When orthorhombic Pd₅Pt (space group Cmmm, No. 65) is calculated with DFT (PBEsol) (remark: without LO-TO splitting), the top optical phonon is 226 cm-1. When tetragonal Gd₃GaO (space group P-4m2, No. 115) is calculated with r2SCAN meta-GGA, the density of states within about 0.4 eV of the Fermi level is 0.540 states/eV per atom, the shear modulus (Hill average) is 46.64 GPa, the Young's modulus (Hill average) is 118.3 GPa, the elastic constant C11 is 160.6 GPa, the elastic constant C12 is 43.69 GPa and the elastic constant C13 is 49.92 GPa. We ran HSEsol on hcp Hf ((10-10) plane strained biaxially by +1%) and found that its calculated band gap is 0.00 eV. Experimentally, unstrained Hf (P63/mmc) has a band gap of 0 eV (a metal, no gap). We ran DFT (PBEsol) on hexagonal MgHf₂C (space group P6₃/mmc, No. 194) and found that its elastic constant C33 is 181.2 GPa, its elastic constant C44 is 12.59 GPa and its Poisson's ratio (Hill average) is 0.330. When orthorhombic VAl₂ (space group Cmmm, No. 65) (lattice parameters set to TiAl₂ values) is calculated with HSE12s, the calculated band gap is 0.00 eV. We ran r2SCAN meta-GGA on tetragonal FrNaHgS₂ (space group I-4m2, No. 119) (remark: doubtful) and found that its mean electronic relative permittivity is 5.312 and its long-wavelength refractive index (mean over directions) is 2.305. When orthorhombic TiCrSn₂O₈ (space group Immm, No. 71) is calculated with r2SCAN meta-GGA (remark: doubtful: the cell and its end members may not have kept one structure), the energy of mixing from CrSnO4 and TiSnO4 in the Cmmm structure is 12.05 meV/atom. When tetragonal CoNiAg₄ (space group P4/mmm, No. 123) is calculated with DFT (PBEsol), the energy of formation is 0.27 eV/atom. We ran HISS on hexagonal RbBrF₂ (space group P6₃/mmc, No. 194) ((0001) plane strained biaxially by -2%) and found that its volume is 26.9 Å³/atom. When tetragonal MoNi₂Si₂ (space group P4/mbm, No. 127) is calculated with r2SCAN meta-GGA, the volume is 11.8 Å³/atom. We ran r2SCANh on rhombohedral LuAlO₃ (space group R-3c, No. 167) and found that its calculated smallest direct gap is 6.928 eV. When orthorhombic Fr₂NaTl₃Cl₆ (space group Amm2, No. 38) is calculated with DFT (PBEsol), the energy of formation is -1.37 eV/atom. When rhombohedral Cs₂AgCl (space group R3m, No. 160) is calculated with DFT (PBEsol), the static permittivity is 6.8. We ran MACE-MPA-0+D3(BJ) (machine-learned potential) on rhombohedral B₇As₂Sb₅ (space group R3m, No. 160) and found that its energy of formation is 0.30 eV/atom. We ran DFT (PBEsol) on tetragonal KHBr₂ (space group I4/mcm, No. 140) and found that its energy of formation is -1.16 eV/atom. We ran HSE06+D3(BJ) on SnF2Cl2 (space group P2/c) (at 4.5 GPa) and found that its volume is 17.7 Å³/atom. When monoclinic Rb₂AuCuSe₂ (space group C2/m, No. 12) is calculated with PBEsol+D3(BJ), the hole mass (harmonic mean over directions) is 0.372 m_e. When cubic Hf₂IrCu (space group Fm-3m, No. 225) is calculated with sX-LDA, the density of states within about 0.2 eV of the Fermi level is 0.588 states/eV per atom and the mean Fermi velocity is 4.351 10⁵ m/s. When monoclinic SrCa₂Tl₂As₄ (space group C2/m, No. 12) (lattice parameters set to SrCa₂In₂As₄ values) is calculated with HSE06 hybrid DFT, the calculated band gap is 0.42 eV. When trigonal Pt₇Ni₂ (space group P-31m, No. 162) (under 2.5 GPa) is calculated with MEAM (force field), the lowest optical phonon at the zone centre (negative if imaginary) is 76.52 cm⁻¹. When orthorhombic LuTaN₂O (space group Fmm2, No. 42) is calculated with DFT (PBEsol) (remark: without LO-TO splitting), the top optical phonon is 944 cm-1. When Be2Ta (space group P6/mmm) is calculated with DFT (PBEsol), the volume is 11.2 Å³/atom. When trigonal YScCu₂Ga₂ (space group P-3m1, No. 164) (under 6 GPa) is calculated with DFT (PBEsol) (remark: without LO-TO splitting), the top optical phonon is 263 cm-1. We ran PET-OMAD-S (machine-learned potential) on trigonal PbSi₂Ge₃ (space group P3m1, No. 156) (lattice parameters set to SnSi₂Ge₃ values) (remark: without LO-TO splitting) and found that its top optical phonon is 380 cm-1. When chalcopyrite BeGeN₂ is calculated with HSE06 hybrid DFT, the volume is 9.1 Å³/atom. We ran evGW@r2SCAN on orthorhombic SnGeO₄ (space group Cmmm, No. 65) ((001) plane strained biaxially by +1.5%) and found that its calculated band gap is 3.50 eV. When triclinic SnGe₃RuP₄ (space group P1, No. 1) is calculated with r2SCAN meta-GGA, the energy of formation is -0.21 eV/atom. We ran HISS on Sc2TiO (space group Cmmm) and found that its density of states within about 0.2 eV of the Fermi level is 0.475 states/eV per atom and its mean Fermi velocity is 4.174 10⁵ m/s. When tetragonal K₂MgPbTe₄ (space group I-42m, No. 121) is calculated with PET-OMAD-S (machine-learned potential), the shear modulus (Hill average) is 8.51 GPa, the Young's modulus (Hill average) is 21.89 GPa, the elastic constant C11 is 27.93 GPa, the elastic constant C12 is 12.00 GPa, the elastic constant C13 is 8.57 GPa and the elastic constant C33 is 39.91 GPa. When spinel Ni₂GeO₄ ((001) plane strained biaxially by -2%) is calculated with PBEsol0, the largest spin moment on one atom is 1.718 μB, the energy relative to the unstrained cell is 8.805 meV/atom and the mean in-plane stress, positive in tension is -7.504 GPa. Experimentally, unstrained Ni2GeO4 (cubic, Fd-3m) has an ordered moment of 2.2 μB (for Ni, 4.2 K). We ran MACE-MPA-0 (machine-learned potential) on monoclinic K₄AuICl₂ (space group P2/m, No. 10) and found that its elastic Debye temperature is 148.4 K. When CsLuTeSe (space group R3m) is calculated with DFT (PBEsol), the lowest optical phonon at the zone centre (negative if imaginary) is 53.44 cm⁻¹, the mean electronic relative permittivity is 6.661, the long-wavelength refractive index (mean over directions) is 2.581 and the birefringence (extraordinary less ordinary index) is -0.285.